Relaxed structures from a DFT study of Rh on Zr's site in ZrSiO4 (I41/amd)

They can include metastable forms and reference structures, such as a clean host or a free molecule. Learned potentials proposed many of the starting structures, and made any amorphous part.

A periodic cell (O168RhSi42Zr41, charge -1), relaxed in r2SCAN with forces of up to 0.11 eV/Å left:
252
Lattice="-13.2452 0 5.988 -6.6226 -13.2452 0 3.3113 3.3113 14.9701" pbc="T T T"
O -4.564 -8.278 0.363
Si -3.313 -4.965 0.746
O -6.622 -12.769 1.19
O -6.623 -10.324 1.18
Rh -6.624 -8.278 1.21
O -9.93 -12.81 1.822
O -3.304 -6.178 1.827
O -3.314 -3.746 1.822
Zr -3.312 -1.656 2.245
Si -6.624 -11.544 2.252
Si -6.622 -5.012 2.253
O -5.401 -1.664 2.671
O -1.22 -1.644 2.671
O -7.872 -8.279 2.774
O -5.377 -8.279 2.775
O -12.029 -11.596 3.316
O -7.84 -11.565 3.335
O -7.839 -4.991 3.336
O -5.406 -4.991 3.336
Zr -9.934 -11.585 3.741
Zr -9.932 -4.969 3.744
Zr -3.313 -4.97 3.744
Si -6.622 -1.658 3.74
Si -6.625 -8.279 3.833
O -9.943 -9.498 4.169
O -9.943 -7.056 4.169
O -3.307 -7.057 4.169
O -9.934 -2.878 4.171
O -3.309 -2.875 4.168
O -3.312 -0.434 4.169
O -13.247 -9.493 4.808
O -13.247 -7.054 4.809
O -6.622 -2.873 4.817
O -6.623 -0.436 4.811
O 0 -0.437 4.818
O -6.625 -9.503 4.871
O -6.626 -7.053 4.87
Zr -13.25 -11.586 5.231
Si -9.942 -8.277 5.239
Zr -13.249 -4.951 5.238
Si -9.932 -1.654 5.238
Si -3.31 -1.655 5.239
Zr -6.623 -11.601 5.253
Zr -6.621 -4.955 5.253
O -17.77 -11.594 5.655
O -15.333 -11.588 5.665
O -11.157 -11.585 5.662
O -8.716 -11.589 5.67
O -11.156 -4.964 5.667
O -8.715 -4.964 5.672
O -4.528 -4.964 5.672
O -2.089 -4.967 5.665
O -15.363 -8.276 6.292
O -11.162 -8.275 6.313
O -8.722 -8.277 6.316
O -4.532 -8.279 6.316
O -11.149 -1.65 6.313
O -8.712 -1.654 6.311
O -4.531 -1.655 6.31
O -2.089 -1.655 6.31
Si -16.559 -11.589 6.732
Si -9.939 -11.587 6.736
Zr -13.262 -8.269 6.722
Si -9.937 -4.965 6.74
Si -3.306 -4.967 6.742
Zr -13.245 -1.614 6.731
Zr -6.622 -1.65 6.736
Zr -6.625 -8.277 6.78
O -13.248 -10.362 7.156
O -6.626 -10.376 7.181
O -13.247 -6.176 7.158
O -6.628 -6.18 7.177
O -13.243 -3.73 7.161
O -6.627 -3.741 7.163
O -6.623 0.443 7.158
O 0.001 0.43 7.166
O -16.551 -10.376 7.813
O -9.938 -10.368 7.809
O -9.937 -6.185 7.812
O -3.308 -6.189 7.809
O -9.936 -3.745 7.811
O -3.306 -3.744 7.809
O -9.937 0.438 7.808
O -3.316 0.437 7.803
Si -13.247 -11.582 8.23
Zr -16.552 -8.277 8.199
Zr -9.944 -8.277 8.234
Zr -3.307 -8.278 8.235
Si -13.244 -4.953 8.229
Si -6.625 -4.957 8.241
Zr -9.935 -1.651 8.233
Zr -3.31 -1.657 8.235
Si -0.001 1.646 8.244
O -14.467 -8.276 8.642
O -12.031 -8.275 8.653
O -7.848 -8.276 8.666
O -5.409 -8.281 8.667
O -7.844 -1.653 8.654
O -5.407 -1.651 8.654
O -1.213 -1.657 8.654
O -12.024 -1.642 8.658
O -18.652 -11.565 9.323
O -14.466 -11.585 9.303
O -12.027 -11.583 9.302
O -14.462 -4.959 9.305
O -12.024 -4.962 9.304
O -7.845 -4.958 9.31
O -5.402 -4.959 9.301
O -1.222 1.645 9.311
O 1.22 1.647 9.312
Zr -16.56 -11.584 9.73
Si -13.252 -8.278 9.723
Si -6.628 -8.281 9.742
Zr -9.928 -4.965 9.736
Zr -3.307 -4.967 9.742
Si -13.245 -1.651 9.727
Si -6.625 -1.652 9.729
Si 0.006 -1.656 9.729
Zr -3.312 1.653 9.733
O -3.311 -7.074 10.149
O -3.31 -2.861 10.149
O -3.313 -0.431 10.133
O -16.554 -9.498 10.156
O -9.936 -9.498 10.154
O -9.935 -7.06 10.157
O -9.933 -2.873 10.155
O -9.932 -0.433 10.156
O -13.251 -9.497 10.796
O -6.639 -9.506 10.801
O -13.25 -7.058 10.795
O -6.629 -7.059 10.806
O -13.242 -2.874 10.797
O -6.627 -2.87 10.801
O -6.636 -0.428 10.794
O 0.016 -0.434 10.797
Si -16.557 -8.278 11.227
Si -9.931 -8.281 11.229
Si -3.311 -8.295 11.223
Zr -13.243 -4.967 11.222
Zr -6.598 -4.964 11.235
Si -9.929 -1.654 11.228
Si -3.31 -1.64 11.223
Zr -6.622 1.653 11.226
Zr 0 1.651 11.237
O -15.337 -11.589 11.65
O -4.526 -4.967 11.611
O -2.091 -4.968 11.608
O -17.777 -11.596 11.659
O -11.148 -4.969 11.652
O -8.707 -4.969 11.653
O -4.532 1.645 11.654
O -2.095 1.643 11.655
O 2.095 1.668 11.656
O -15.336 -8.279 12.3
O -11.154 -8.284 12.296
O -8.713 -8.283 12.301
O -4.547 -8.336 12.27
O -11.151 -1.656 12.298
O -8.711 -1.658 12.301
O -4.546 -1.599 12.27
O -2.075 -1.598 12.269
Zr -13.245 -8.279 12.722
Zr -6.61 -8.275 12.729
Si -9.925 -4.973 12.724
Si -3.308 -4.967 12.718
Zr -13.242 -1.662 12.725
Zr -6.608 -1.66 12.725
Zr -0.012 -1.662 12.724
Si -3.313 1.631 12.733
Si -9.931 1.652 12.726
O -13.244 -10.371 13.149
O -13.236 -6.188 13.141
O -6.592 -6.184 13.149
O -13.235 -3.751 13.142
O -6.592 -3.75 13.147
O -6.633 0.437 13.144
O 0.011 0.435 13.15
O -6.633 -10.372 13.151
O -3.308 -6.289 13.607
O -3.308 -3.646 13.607
O -16.556 -10.373 13.794
O -9.936 -10.384 13.796
O -9.929 -6.193 13.795
O -9.929 -3.752 13.796
O -9.93 0.432 13.798
O -3.312 0.421 13.812
Zr -9.93 -8.294 14.221
Zr -3.311 -8.193 14.211
Si -13.235 -4.971 14.216
Si -6.552 -4.967 14.235
Zr -9.927 -1.66 14.222
Zr -3.31 -1.74 14.211
Si -6.624 1.653 14.22
Si 0 1.654 14.223
O -14.459 -8.281 14.642
O -12.023 -8.28 14.639
O -7.845 -8.28 14.649
O -5.408 -8.281 14.641
O -12.021 -1.66 14.642
O -7.843 -1.657 14.649
O -5.408 -1.651 14.639
O -1.213 -1.652 14.639
O -14.458 -4.968 15.278
O -12.016 -4.971 15.287
O -7.818 -4.967 15.278
O -5.372 -4.966 15.336
O -5.405 1.648 15.293
O -1.218 1.65 15.297
O -7.843 1.653 15.293
O 1.218 1.66 15.297
Si -13.239 -8.281 15.715
Si -6.62 -8.279 15.717
Zr -9.926 -4.975 15.711
Si -6.619 -1.654 15.717
Zr -3.312 1.615 15.714
Zr -9.934 1.655 15.722
O -16.555 -9.505 16.122
O -9.936 -9.514 16.141
O -9.933 -7.069 16.14
O -9.931 -2.878 16.143
O -9.934 -0.439 16.144
O -3.312 -2.921 16.152
O -3.31 -0.475 16.16
O -13.23 -9.505 16.781
O -13.239 -7.062 16.785
O -6.631 -7.066 16.797
O -13.238 -2.876 16.786
O -6.629 -2.867 16.798
O -6.619 -0.435 16.792
Si -9.937 -8.292 17.21
Zr -13.263 -4.968 17.214
Zr -6.634 -4.966 17.183
Si -9.935 -1.658 17.217
Zr -6.623 1.656 17.216
O -11.157 -4.968 17.634
O -8.719 -4.967 17.628
O -4.53 1.643 17.639
O -8.714 1.664 17.644
O -15.321 -8.336 18.258
O -11.156 -8.281 18.286
O -11.155 -1.655 18.289
O -8.716 -1.651 18.29
Zr -13.258 -8.274 18.71
Si -9.94 -4.962 18.704
Si -9.933 1.68 18.722
O -13.275 -6.184 19.133
O -13.276 -3.751 19.133
O -6.612 2.873 19.133
O -9.933 0.449 19.786
O -9.932 2.89 19.801
Si -13.318 -4.967 20.219
O -12.022 -1.655 20.637

A periodic cell (O168RhSi42Zr41, charge +1, atomic moments summing to 1.9 μB), relaxed in r2SCAN with forces of up to 0.11 eV/Å left:
252
Lattice="-13.2452 0 5.988 -6.6226 -13.2452 0 3.3113 3.3113 14.9701" pbc="T T T"
O -4.666 -8.279 0.375
Si -3.316 -4.972 0.744
O -6.618 -12.725 1.166
O -6.62 -10.278 1.167
O -9.929 -12.802 1.827
O -3.329 -6.199 1.816
O -3.309 -3.757 1.824
Zr -3.308 -1.657 2.24
Si -6.62 -11.535 2.26
Si -6.62 -5.037 2.254
O -7.816 -8.283 2.706
O -5.431 -8.282 2.705
O -5.401 -1.677 2.663
O -1.214 -1.634 2.663
O -12.023 -11.583 3.316
O -7.842 -11.542 3.321
O -7.839 -5.025 3.319
O -5.399 -5.023 3.319
Zr -9.937 -11.595 3.745
Zr -9.935 -4.96 3.745
Zr -3.301 -4.962 3.743
Si -6.62 -1.664 3.737
Si -6.623 -8.282 3.842
O -9.918 -9.489 4.163
O -9.92 -7.067 4.162
O -3.326 -7.068 4.16
O -9.928 -2.877 4.169
O -3.306 -2.875 4.162
O -3.31 -0.435 4.164
O -13.267 -9.492 4.818
O -13.267 -7.064 4.817
O -6.62 -2.884 4.81
O -6.62 -0.44 4.805
O 0.005 -0.429 4.81
O -6.624 -9.51 4.855
O -6.624 -7.052 4.853
Zr -13.25 -11.592 5.236
Zr -13.249 -4.957 5.241
Si -9.929 -1.652 5.238
Si -3.307 -1.656 5.237
Zr -6.619 -11.61 5.263
Si -9.933 -8.277 5.25
Zr -6.619 -4.95 5.257
O -17.781 -11.586 5.663
O -15.341 -11.584 5.663
O -11.154 -11.576 5.658
O -8.714 -11.589 5.662
O -11.152 -4.974 5.661
O -8.713 -4.966 5.663
O -4.525 -4.964 5.661
O -2.086 -4.972 5.655
O -15.443 -8.277 6.319
O -11.164 -8.275 6.306
O -8.711 -8.277 6.318
O -4.536 -8.281 6.316
O -8.709 -1.652 6.31
O -4.529 -1.656 6.305
O -2.084 -1.653 6.305
O -11.148 -1.646 6.31
Si -16.562 -11.585 6.734
Si -9.936 -11.583 6.735
Zr -13.254 -8.272 6.718
Si -9.934 -4.967 6.737
Si -3.303 -4.968 6.734
Zr -13.239 -1.629 6.735
Zr -6.618 -1.648 6.739
Zr -6.619 -8.279 6.792
O -13.254 -10.357 7.154
O -6.622 -10.378 7.176
O -13.251 -6.184 7.156
O -6.622 -6.18 7.17
O -13.241 -3.734 7.159
O -6.623 -3.743 7.159
O -6.622 0.446 7.153
O 0.005 0.43 7.165
O -16.576 -10.357 7.803
O -9.931 -10.363 7.806
O -9.929 -6.187 7.809
O -3.307 -6.191 7.801
O -9.933 -3.745 7.806
O -3.302 -3.746 7.801
O -9.934 0.446 7.814
O -3.312 0.44 7.8
Si -13.245 -11.58 8.227
Zr -16.5 -8.278 8.249
Zr -9.935 -8.275 8.244
Zr -3.299 -8.28 8.238
Si -13.24 -4.959 8.228
Si -6.621 -4.958 8.239
Zr -9.928 -1.656 8.23
Zr -3.306 -1.654 8.228
Si 0.004 1.646 8.245
O -14.456 -8.276 8.647
O -12.026 -8.275 8.643
O -12.024 -1.632 8.649
O -7.835 -8.275 8.672
O -5.403 -8.278 8.67
O -7.839 -1.652 8.655
O -5.403 -1.653 8.654
O -1.209 -1.66 8.654
O -14.468 -11.574 9.297
O -12.027 -11.581 9.3
O -18.645 -11.54 9.311
O -14.463 -4.971 9.298
O -12.021 -4.964 9.303
O -7.839 -4.96 9.309
O -5.399 -4.96 9.302
O -1.218 1.649 9.311
O 1.225 1.647 9.311
Zr -16.548 -11.597 9.734
Zr -9.932 -11.586 9.729
Si -13.231 -8.276 9.728
Zr -9.924 -4.966 9.733
Zr -3.306 -4.967 9.724
Si -6.62 -1.653 9.73
Si 0.009 -1.66 9.73
Si -13.241 -1.649 9.726
Si -6.619 -8.278 9.751
O -16.573 -9.49 10.147
O -3.306 -7.068 10.144
O -3.306 -2.866 10.146
O -3.309 -0.428 10.129
O -9.932 -9.494 10.155
O -9.93 -7.057 10.158
O -9.931 -2.873 10.151
O -9.932 -0.436 10.156
O -13.242 -9.496 10.796
O -6.624 -9.502 10.812
O -13.24 -7.057 10.794
O -6.622 -7.057 10.818
O -13.241 -2.873 10.793
O -6.621 -2.87 10.807
O -6.631 -0.427 10.795
O 0.015 -0.438 10.8
Si -16.56 -8.279 11.236
Si -9.926 -8.277 11.231
Si -3.307 -8.289 11.213
Zr -13.232 -4.969 11.222
Zr -6.595 -4.964 11.228
Si -9.927 -1.659 11.228
Si -3.308 -1.64 11.209
Zr -6.615 1.657 11.226
Zr 0.004 1.651 11.231
O -15.335 -11.585 11.646
O -4.52 -4.973 11.617
O -2.094 -4.974 11.615
O -17.774 -11.595 11.653
O -11.134 -4.966 11.655
O -8.687 -4.966 11.661
O -4.527 1.652 11.652
O -2.089 1.652 11.654
O 2.098 1.658 11.655
O -15.334 -8.28 12.295
O -11.146 -8.278 12.303
O -8.707 -8.277 12.304
O -4.53 -8.31 12.282
O -11.148 -1.66 12.3
O -8.707 -1.662 12.3
O -4.535 -1.605 12.27
O -2.08 -1.606 12.27
Zr -13.236 -8.28 12.722
Zr -6.615 -8.28 12.732
Si -9.909 -4.971 12.724
Si -3.307 -4.956 12.716
Zr -13.239 -1.665 12.727
Zr -6.613 -1.652 12.722
Zr -0.003 -1.656 12.72
Si -3.308 1.648 12.727
Si -9.928 1.653 12.725
O -13.239 -10.371 13.149
O -13.233 -6.189 13.139
O -13.233 -3.752 13.139
O -6.624 0.435 13.145
O -6.62 -10.37 13.155
O -6.541 -6.187 13.171
O -6.541 -3.746 13.167
O 0.009 0.434 13.151
O -3.307 -6.239 13.69
O -3.307 -3.658 13.651
O -16.554 -10.372 13.794
O -9.928 -10.378 13.804
O -9.906 -6.185 13.805
O -9.906 -3.757 13.806
O -9.925 0.432 13.796
O -3.307 0.433 13.805
Zr -9.925 -8.29 14.222
Zr -3.307 -8.245 14.18
Si -13.231 -4.972 14.212
Si -6.501 -4.966 14.234
Zr -9.923 -1.657 14.221
Zr -3.308 -1.693 14.173
Si -6.618 1.653 14.219
Si 0.005 1.653 14.223
O -14.454 -8.278 14.641
O -12.016 -8.276 14.645
O -12.016 -1.666 14.645
O -7.832 -1.664 14.648
O -5.392 -1.66 14.645
O -1.224 -1.661 14.643
O -7.831 -8.274 14.651
O -5.389 -8.273 14.652
O -14.45 -4.969 15.283
O -12.009 -4.971 15.283
O -7.735 -4.968 15.307
O -5.266 -4.968 15.349
O -5.399 1.643 15.293
O -1.214 1.646 15.298
O -7.836 1.65 15.294
O 1.224 1.661 15.298
Si -13.236 -8.279 15.716
Si -6.611 -8.273 15.721
Zr -9.933 -4.974 15.701
Si -6.61 -1.662 15.717
Zr -9.931 1.65 15.719
Zr -3.31 1.623 15.716
O -16.55 -9.506 16.128
O -9.929 -9.513 16.145
O -9.922 -7.063 16.141
Rh -3.311 -4.982 16.068
O -3.309 -2.987 16.134
O -9.921 -2.89 16.144
O -3.308 -0.529 16.137
O -9.928 -0.447 16.143
O -13.232 -9.502 16.785
O -13.236 -7.062 16.793
O -6.601 -7.047 16.792
O -13.236 -2.879 16.793
O -6.6 -2.89 16.788
O -6.617 -0.449 16.798
Si -9.932 -8.286 17.211
Zr -13.267 -4.97 17.208
Zr -6.684 -4.966 17.235
Si -9.931 -1.667 17.215
Zr -6.621 1.655 17.21
O -11.174 -4.971 17.636
O -8.733 -4.971 17.639
O -4.525 1.63 17.632
O -8.709 1.654 17.642
O -15.329 -8.31 18.268
O -11.15 -8.278 18.287
O -11.149 -1.663 18.29
O -8.711 -1.67 18.289
Zr -13.246 -8.28 18.709
Si -9.966 -4.967 18.709
Si -9.929 1.663 18.716
O -6.613 2.875 19.132
O -13.319 -6.188 19.153
O -13.322 -3.748 19.151
O -9.929 0.442 19.79
O -9.929 2.879 19.794
Si -13.366 -4.967 20.217
O -12.027 -1.662 20.634

A periodic cell (O168RhSi42Zr41, charge +3), relaxed in r2SCAN with forces of up to 0.10 eV/Å left:
252
Lattice="-13.2452 0 5.988 -6.6226 -13.2452 0 3.3113 3.3113 14.9701" pbc="T T T"
Si -3.321 -4.994 0.751
O -6.631 -12.704 1.161
O -6.652 -10.22 1.192
O -9.942 -12.796 1.827
O -3.374 -6.21 1.842
O -3.31 -3.763 1.812
Zr -3.311 -1.655 2.233
Si -6.636 -11.519 2.26
Si -6.641 -5.015 2.26
O -5.417 -8.263 2.643
O -5.407 -1.67 2.662
O -1.217 -1.629 2.651
O -7.869 -8.301 2.796
O -12.034 -11.562 3.319
O -7.853 -11.526 3.322
O -5.41 -11.527 3.313
O -7.851 -5.007 3.324
O -5.41 -5.018 3.304
Zr -9.948 -11.597 3.748
Zr -9.943 -4.958 3.748
Zr -3.309 -4.944 3.74
Si -6.624 -1.662 3.74
Si -6.58 -8.278 3.84
O -3.314 -2.869 4.15
O -9.957 -9.492 4.171
O -9.95 -7.063 4.17
O -3.301 -7.064 4.204
O -9.934 -2.877 4.166
O -3.317 -0.432 4.156
O -13.319 -9.484 4.836
O -13.324 -7.078 4.827
O -6.579 -7.045 4.847
O -6.62 -2.882 4.811
O -6.629 -0.436 4.805
O 0.004 -0.422 4.797
O -6.563 -9.504 4.854
Zr -13.267 -11.599 5.239
Si -9.93 -8.277 5.249
Zr -13.259 -4.962 5.236
Si -9.934 -1.651 5.234
Si -3.313 -1.652 5.229
Zr -6.626 -11.603 5.261
Zr -6.625 -4.947 5.263
O -4.527 -4.962 5.648
O -2.085 -4.964 5.645
O -11.168 -11.576 5.664
O -8.725 -11.585 5.659
O -17.806 -11.549 5.665
O -15.364 -11.546 5.662
O -11.164 -4.978 5.663
O -8.72 -4.97 5.662
O -11.165 -8.274 6.308
O -8.707 -8.278 6.31
O -4.527 -8.279 6.34
O -8.713 -1.65 6.308
O -4.533 -1.652 6.3
O -2.089 -1.652 6.293
O -11.155 -1.648 6.305
O -15.848 -8.259 6.359
Si -16.584 -11.551 6.738
Si -9.945 -11.582 6.736
Zr -13.194 -8.277 6.707
Si -9.941 -4.968 6.735
Si -3.303 -4.969 6.717
Zr -13.243 -1.644 6.735
Zr -6.62 -1.648 6.739
Zr -6.611 -8.276 6.79
O -13.255 -3.745 7.147
O -6.633 -10.372 7.172
O -13.272 -10.349 7.157
O -13.266 -6.199 7.151
O -6.618 -6.178 7.17
O -6.621 -3.743 7.163
O 0.003 0.439 7.151
O -6.633 0.452 7.15
O -9.936 -10.36 7.805
O -16.633 -10.327 7.822
O -9.934 -6.19 7.806
O -3.309 -6.189 7.794
O -9.937 -3.744 7.801
O -3.31 -3.747 7.786
O -3.319 0.442 7.805
O -9.943 0.466 7.804
Si -13.254 -11.577 8.228
Zr -9.912 -8.277 8.248
Zr -3.296 -8.293 8.245
Si -13.251 -4.967 8.219
Si -6.619 -4.959 8.241
Zr -9.929 -1.649 8.219
Zr -3.305 -1.649 8.213
Si -0.002 1.649 8.238
Zr -16.45 -8.272 8.378
O -14.426 -8.28 8.62
O -12.009 -8.281 8.633
O -5.398 -1.662 8.649
O -12.029 -1.628 8.634
O -1.211 -1.631 8.627
O -7.831 -8.262 8.669
O -5.401 -8.286 8.668
O -7.837 -1.642 8.656
O -14.477 -11.573 9.296
O -12.033 -11.58 9.297
O -14.474 -4.981 9.286
O -12.029 -4.97 9.288
O -7.838 -4.961 9.311
O -5.399 -4.962 9.314
O -1.224 1.644 9.306
O 1.222 1.65 9.303
Zr -16.558 -11.61 9.733
Si -13.206 -8.282 9.723
Si -6.614 -8.274 9.748
Zr -9.93 -4.963 9.72
Zr -3.303 -4.968 9.67
Si -6.614 -1.655 9.726
Si -13.243 -1.643 9.713
Si 0.009 -1.64 9.697
Zr -3.314 1.652 9.727
O -9.928 -2.874 10.138
O -3.26 -2.881 10.124
O -9.932 -0.439 10.143
O -16.546 -9.492 10.191
O -9.924 -9.498 10.152
O -9.923 -7.059 10.152
O -3.352 -7.075 10.16
O -3.338 -0.44 10.151
O -13.242 -9.5 10.788
O -6.646 -9.503 10.801
O -13.24 -7.061 10.779
O -6.601 -7.054 10.817
O -13.244 -2.869 10.773
O -6.623 -2.873 10.804
O -6.595 -0.439 10.804
O 0.014 -0.431 10.787
Si -9.921 -8.279 11.226
Si -3.321 -8.326 11.202
Zr -13.233 -4.966 11.201
Zr -6.611 -4.961 11.227
Si -9.927 -1.662 11.216
Si -3.294 -1.672 11.202
Zr -6.617 1.653 11.223
Zr 0.003 1.661 11.222
Si -16.545 -8.279 11.278
O -2.075 -5.088 11.515
O -17.773 -11.605 11.644
O -15.331 -11.609 11.644
O -11.133 -4.966 11.635
O 2.093 1.642 11.645
O -8.687 -4.967 11.652
O -4.508 -4.829 11.662
O -2.088 1.648 11.651
O -4.529 1.656 11.652
O -4.551 -8.414 12.257
O -15.319 -8.282 12.322
O -11.143 -8.284 12.294
O -8.704 -8.278 12.3
O -4.485 -1.751 12.321
O -11.144 -1.659 12.287
O -8.703 -1.661 12.289
O -2.079 -1.615 12.283
Si -3.257 -5.158 12.606
Zr -13.228 -8.285 12.722
Zr -6.618 -8.292 12.728
Si -9.915 -4.969 12.71
Zr -13.237 -1.656 12.703
Zr -6.623 -1.661 12.715
Zr 0.019 -1.627 12.683
Si -9.928 1.642 12.717
Si -3.306 1.668 12.717
O -13.239 -10.383 13.142
O -6.632 -10.374 13.15
O -13.22 -6.192 13.109
O -13.221 -3.744 13.109
O -6.593 0.416 13.15
O -6.552 -6.19 13.159
O -6.577 -3.748 13.168
O -0.001 0.43 13.152
O -3.404 -6.386 13.564
O -2.798 -3.885 13.689
O -16.552 -10.38 13.781
O -9.926 -10.377 13.807
O -9.91 -6.186 13.789
O -9.907 -3.755 13.791
O -9.924 0.424 13.791
O -3.31 0.437 13.795
Zr -9.923 -8.28 14.214
Zr -3.323 -8.318 14.163
Si -13.222 -4.968 14.168
Si -6.542 -4.974 14.222
Zr -9.922 -1.661 14.209
Zr -3.285 -1.581 14.178
Si -6.611 1.643 14.216
Si -0.003 1.654 14.22
O -14.452 -8.278 14.646
O -12.011 -8.289 14.632
O -7.837 -8.27 14.649
O -5.395 -8.278 14.648
O -7.812 -1.67 14.636
O -12.012 -1.648 14.62
O -1.94 -4.591 14.676
O -5.358 -1.706 14.65
O -1.239 -1.695 14.651
O -14.447 -4.967 15.227
O -12.006 -4.972 15.249
O -7.759 -4.981 15.307
O -5.281 -4.948 15.303
O -7.83 1.639 15.288
O -5.39 1.637 15.29
O -1.224 1.641 15.294
O 1.218 1.663 15.292
Si -13.226 -8.293 15.709
Si -6.616 -8.272 15.718
Zr -9.931 -4.976 15.681
Si -6.597 -1.679 15.713
Zr -9.929 1.634 15.704
Zr -3.312 1.667 15.736
O -16.54 -9.524 16.1
O -9.93 -7.056 16.134
O -3.385 -2.983 16.147
O -9.921 -2.899 16.134
O -9.917 -0.459 16.132
O -3.307 -0.522 16.12
O -9.934 -9.5 16.15
Rh -3.469 -4.951 16.163
O -13.243 -2.869 16.739
O -13.22 -9.513 16.78
O -13.216 -7.073 16.778
O -6.592 -7.035 16.781
O -6.592 -2.909 16.783
O -6.605 -0.462 16.789
Zr -13.245 -4.97 17.114
Si -9.941 -8.271 17.214
Si -9.924 -1.676 17.203
Zr -6.626 1.644 17.207
Zr -6.722 -4.971 17.257
O -11.188 -4.988 17.613
O -8.711 1.635 17.634
O -4.527 1.632 17.632
O -8.757 -4.972 17.654
O -15.332 -8.366 18.244
O -11.161 -8.269 18.29
O -11.148 -1.665 18.274
O -8.712 -1.69 18.286
Zr -13.259 -8.286 18.701
Si -10.002 -4.973 18.707
Si -9.933 1.634 18.703
O -13.298 -3.715 19.021
O -13.419 -6.174 19.101
O -6.621 2.879 19.132
O -9.94 0.419 19.781
O -9.928 2.843 19.792
Si -13.5 -4.901 20.064
O -12.044 -1.691 20.627
